Computed values

1. rock salt CaSe, +1.5% [001] uniaxial strain: optB88-vdW volume 26.3 Å³ per atom
2. wurtzite MgSe: revTPSS volume 26.6 Å³ per atom
3. hcp Pb: EAM (force field) volume 30.4 Å³ per atom [experiment: volume 29.31 Å³/atom (diffraction)]
4. Ca3AsCl3 in Pm-3m, no. 221: LDA volume 25.1 Å³ per atom
5. VTaSi2 in P-6m2, no. 187: GGA-PBEsol volume 19.2 Å³ per atom
6. alpha-Ti in P6_3/mmc, no. 194: SevenNet-l3i5 (machine-learned potential) volume 17.4 Å³ per atom [experiment: volume 17.64 Å³/atom (diffraction)]
7. TaNbAg2 in P4/mmm, no. 123: GGA-PBEsol volume 16.9 Å³ per atom
8. NiRu2Al3 in P-3m1, no. 164: PET-OMAD-S (machine-learned potential) volume 12.6 Å³ per atom
9. NaTl-type LiZn: r²SCAN volume 14.1 Å³ per atom [experiment: volume 15.14 Å³/atom (diffraction)]
10. L12 Pt3In in Pm-3m, no. 221: GGA-PBE volume 16.6 Å³ per atom [experiment: volume 15.86 Å³/atom (diffraction)]
11. IrRhAl2 in P4/mmm, no. 123: RPBE volume 13.8 Å³ per atom
12. SrZn2Ge2 in I4/mmm, no. 139: r²SCAN volume 20.3 Å³ per atom
13. Cu in Fm-3m, +3% uniaxial strain along [111]: r²SCAN volume 11.6 Å³ per atom [experiment: unstrained Cu (Fm-3m): volume 11.81 Å³/atom (diffraction)]
14. PtGeO2 in R-3m, no. 166: GGA-PBEsol volume 12.2 Å³ per atom
15. MgAl2O4 spinel, under 1.5 GPa pressure: GGA-PBEsol volume 9.4 Å³ per atom [experiment: MgAl2O4 (Fd-3m) at ambient pressure: volume 9.45 Å³/atom (diffraction)]
16. KYO2 in R-3m, no. 166: LDA volume 15.1 Å³ per atom
17. 4H hexagonal Ag, under 2.5 GPa pressure: MACE-MPA-0 (machine-learned potential) volume 17.5 Å³ per atom [experiment: Ag (P63/mmc) at ambient pressure: volume 18.04 Å³/atom (diffraction)]
18. alpha-AlF3, under 2.5 GPa pressure: GGA-PBEsol volume 10.4 Å³ per atom [experiment: AlF3 (R-3c) at ambient pressure: volume 10.90 Å³/atom (diffraction)]
19. HfTaN2 in P-6m2, no. 187: GGA-PBE volume 11.2 Å³ per atom
20. face-centered cubic Li: GGA-PBEsol volume 20.2 Å³ per atom [experiment: volume 21.35 Å³/atom (diffraction)]
21. SiC in P6_3/mmc, no. 194: PET-MAD-S 1.6 (machine-learned potential) volume 8.3 Å³ per atom [experiment: SiC (R3m): volume 10.33 Å³/atom (diffraction)]
22. wurtzite ZnS in P63mc: PET-OMat-S (machine-learned potential) volume 20.2 Å³ per atom [experiment: volume 19.81 Å³/atom (diffraction)]
23. ZrHf2C3 in P-3m1, no. 164: r²SCAN volume 12.7 Å³ per atom
24. SrAl2Ga2 in P-3m1, no. 164: GGA-PBE volume 24.8 Å³ per atom
25. delafossite ScCuO2 in R-3m: PET-OMAD-S+D3(BJ) (machine-learned potential) volume 12.3 Å³ per atom [experiment: volume 12.75 Å³/atom (diffraction)]
26. NiAs-type PtPb: r²SCAN volume 22.2 Å³ per atom [experiment: volume 21.49 Å³/atom (diffraction)]
27. Ru, under 6 GPa pressure: GFN1-xTB (tight binding) volume 13.7 Å³ per atom [experiment: Ru (P63/mmc) at ambient pressure: volume 13.57 Å³/atom (diffraction)]
28. AgI in F-43m, no. 216: GGA-PBE volume 36.6 Å³ per atom [experiment: volume 34.31 Å³/atom (diffraction)]
29. zinc-blende BP in F-43m, +1.5% uniaxial strain along [111]: GGA-PBEsol volume 11.7 Å³ per atom [experiment: unstrained BP (F-43m): volume 11.77 Å³/atom (diffraction)]
30. SrZn5 in P6/mmm, no. 191: LDA volume 16.9 Å³ per atom [experiment: SrZn5 (Pnma): volume 19.59 Å³/atom (diffraction)]
31. rock-salt ScSb in Fm-3m, at 1.5 GPa: GGA-PBEsol volume 24.0 Å³ per atom [experiment: ScSb (Fm-3m) at ambient pressure: volume 25.05 Å³/atom (diffraction)]
32. fluorite-type LuH2 in Fm-3m, no. 225, under 2 GPa pressure: GGA-PBE volume 10.3 Å³ per atom [experiment: LuH2 (Fm-3m) at ambient pressure: volume 10.62 Å³/atom (diffraction)]